PET-OMat-S (machine-learned potential) gives HfNiCuIn (space group F-43m, no. 216) (-2% equibiaxial strain in (001)) a volume per atom of 15.6 Å³/atom.

PET-MAD-S 1.6 (machine-learned potential) gives CdSb2 (space group P-3m1) an elastic stiffness constant C44 of 21.99 GPa, a Poisson's ratio (Hill) of 0.303, an aggregate compressional wave velocity V_P of 3.114 km/s, an isotropic aggregate V_S of 1.657 km/s and a Θ_D (elastic) of 181.4 K.

r2SCAN meta-GGA gives ZrNi5 (space group Cmmm, no. 65) (+1.6% [010] uniaxial strain, lateral dimensions fixed) (remark: without LO-TO splitting) a top zone-centre optical mode of 253 cm^-1.

r2SCAN+rVV10 predicts that Sb3AlN3P (space group P3m1, no. 156) has an electronic density of states near the Fermi level (within about 0.2 eV) of 0.144 states/eV per atom.

DFT (PBEsol) predicts that SnSi5 (space group Imm2) has a softest optical mode frequency at q = 0 (negative if unstable) of 83.62 cm^-1.

r2SCAN+D3(BJ)+SOC gives Sb4O2S2TeSe (space group Cm, no. 8) (ε_[010] = -1%, uniaxial) a calculated VBM–CBM gap of 0.74 eV.

B1WC gives orthorhombic zirconium(IV) molybdate (-1.6% equibiaxial strain in (001)) a calculated VBM–CBM gap of 4.55 eV.

PET-OMat-S (machine-learned potential) predicts that Ba6MoWO12 (space group R-3, no. 148) has a G_VRH of 24.88 GPa, an aggregate Young's modulus Y (VRH) of 67.60 GPa, an elastic stiffness constant C11 of 122.8 GPa, an elastic stiffness constant C12 of 59.23 GPa, an elastic stiffness constant C13 of 61.60 GPa and an elastic stiffness constant C33 of 108.1 GPa.

MACE-MPA-0 (machine-learned potential) predicts that Sc2ZrS4 (space group Cmmm) has a bulk modulus B_0 of 75 GPa.

r2SCAN meta-GGA gives orthorhombic indium(II) sulfide (space group Pnnm, no. 58) (remark: doubtful: it relaxed to a cell whose proportions differ from the given one's by over 8%) a volume per atom of 24.8 Å³/atom. Experimentally, it has a volume of 23.29 Å³/atom (diffraction).

DFT (PBEsol) predicts that AlHfPtPd (space group F-43m, no. 216) has a softest optical mode frequency at q = 0 (negative if unstable) of 61.63 cm^-1.

r2SCAN+D3(BJ) gives Nb2CSeTe (space group Cm, no. 8) an electronic density of states near the Fermi level (within about 0.4 eV) of 0.236 states/eV per atom and a frequency of the highest optical mode at Γ in the computed cell of 593.0 cm^-1.

MS0 gives Hf2Sn (space group P6_3/mmc, no. 194) a volume per atom of 20.8 Å³/atom.

PET-OMat-S+D3(BJ) (machine-learned potential) gives In2Sb2S3Se3 (space group R3m, no. 160) (+1% equibiaxial strain in (0001)) an energy relative to the unstrained structure of 1.501 meV per atom and a mean in-plane stress σ_∥ (positive = tensile) of 1.006 GPa.

MACE-MPA-0 (machine-learned potential) predicts that Pb4CdS3Se2 (space group R3m, no. 160) has a softest optical mode frequency at q = 0 (negative if unstable) of 25.75 cm^-1.

WC gives Rh3Pt6ZnCd2 (space group C2/m, no. 12) an electronic density of states near the Fermi level (within about 0.4 eV) of 0.819 states/eV per atom.

DFT (PBEsol) predicts that Cd2Be4S3Se3 (space group P3m1, no. 156) has a bulk modulus B_0 of 72 GPa.

DFT (PBEsol) predicts that BaCaCuAl (space group R3m, no. 160) has an orientationally averaged ρλ figure of merit of 23.78 10⁻¹⁶ Ω m², an in-plane ρ_0 × λ (⊥ c) of 22.07 10⁻¹⁶ Ω m², a (ρλ)_c of 28.14 10⁻¹⁶ Ω m², a Poisson's ratio (Hill) of 0.326, an aggregate compressional wave velocity V_P of 2.905 km/s and an isotropic aggregate V_S of 1.476 km/s.

HISS predicts that RaAgSF (space group P4/nmm) has a calculated smallest valence-to-conduction band gap at the same k-point of 2.726 eV, a reciprocal of the direction-averaged inverse hole effective mass of 0.817 m₀, a G_VRH of 25.48 GPa, an aggregate Young's modulus Y (VRH) of 66.12 GPa, an elastic stiffness constant C11 of 98.25 GPa and an elastic stiffness constant C12 of 28.40 GPa.

HSE06 hybrid DFT gives BaLa2Ag3 (space group P4/mmm, no. 123) a calculated VBM–CBM gap of 0.00 eV.

r2SCAN meta-GGA predicts that HfHgSe2 (space group R-3m) has a formation energy from the elements of -1.12 eV atom⁻¹.

vdW-DF-cx gives Mg4YSc3Ir2 (space group Amm2, no. 38) (-2.25% equibiaxial strain in (010)) a volume per atom of 20.7 Å³/atom.

DFT-LDA predicts that RbNaBr2 (space group R-3m, no. 166) has a formation energy from the elements of -1.87 eV atom⁻¹.

r2SCAN meta-GGA predicts that VRuCoSi3 (space group R3m, no. 160) (under 6 GPa) has an electronic density of states near the Fermi level (within about 0.2 eV) of 0.587 states/eV per atom.

HISS gives Cs4Au2PBi (space group Amm2, no. 38) a calculated VBM–CBM gap of 1.69 eV.

r2SCAN meta-GGA gives titanium trialuminide (space group Pm-3m, no. 221) (at the lattice parameters of TiRu3) a mean nearest-neighbour distance of 2.705 Å and an average distance from the Al site to its 12 nearest neighbors of 2.705 Å.

r2SCAN meta-GGA gives lead metatantalate (space group C2/m, no. 12) a G_VRH of 48.95 GPa, an aggregate Young's modulus Y (VRH) of 126.7 GPa, a Poisson's ratio (Hill) of 0.294, an aggregate compressional wave velocity V_P of 4.509 km/s and an isotropic aggregate V_S of 2.435 km/s.

optB88-vdW gives Ag2HgPbTe4 (space group I-42m, no. 121) an electronic density of states near the Fermi level (within about 0.2 eV) of 0.293 states/eV per atom.

RS-DDH gives Ba4SrAu2S7O (space group Cm, no. 8) (ε_biax = +3% in the (100) plane, all other strains zero) a calculated smallest valence-to-conduction band gap at the same k-point of 1.513 eV.

DFT (PBEsol) gives ScTiNi2 (space group P4/mmm) a formation energy from the elements of -0.45 eV atom⁻¹.

LAK gives Ca2CN2BrI (space group Cm, no. 8) a volume per atom of 23.9 Å³/atom.

evGW@r2SCAN gives MgGaAlSeSTe2 (space group P1) (+1.5% biaxial strain in the (010) plane, other dimensions held) a calculated smallest valence-to-conduction band gap at the same k-point of 3.524 eV.